## PtW [Cmmm, orthorhombic], on the lattice of WAg
LAK results
computed band gap: 0.00 eV

## Zn$_5$MgO$_6$ [Cm, monoclinic], -1.2% uniaxial strain along [100]
rigid-ion Morse (force field) results
energy relative to the unstrained cell: 0.521 meV/atom
uniaxial stress, positive in tension: -1.189 GPa

## Ti$_2$InRbO$_6$ [I$\bar{4}$2m, tetragonal], at 4 GPa
DFT (PBE) results
lattice constant a: 5.457 Å
lattice constant c: 7.827 Å
density: 5.586 g/cm³
mean distance to the nearest neighbour: 2.075 Å

## CuAl$_2$ [I4/mmm, tetragonal], +1% uniaxial strain along [100]
PET-MAD-S 1.6 (machine-learned potential) results
volume: 14.2 Å³ per atom
experiment: unstrained CuAl2 (I4/mcm): volume 14.96 Å³/atom (diffraction)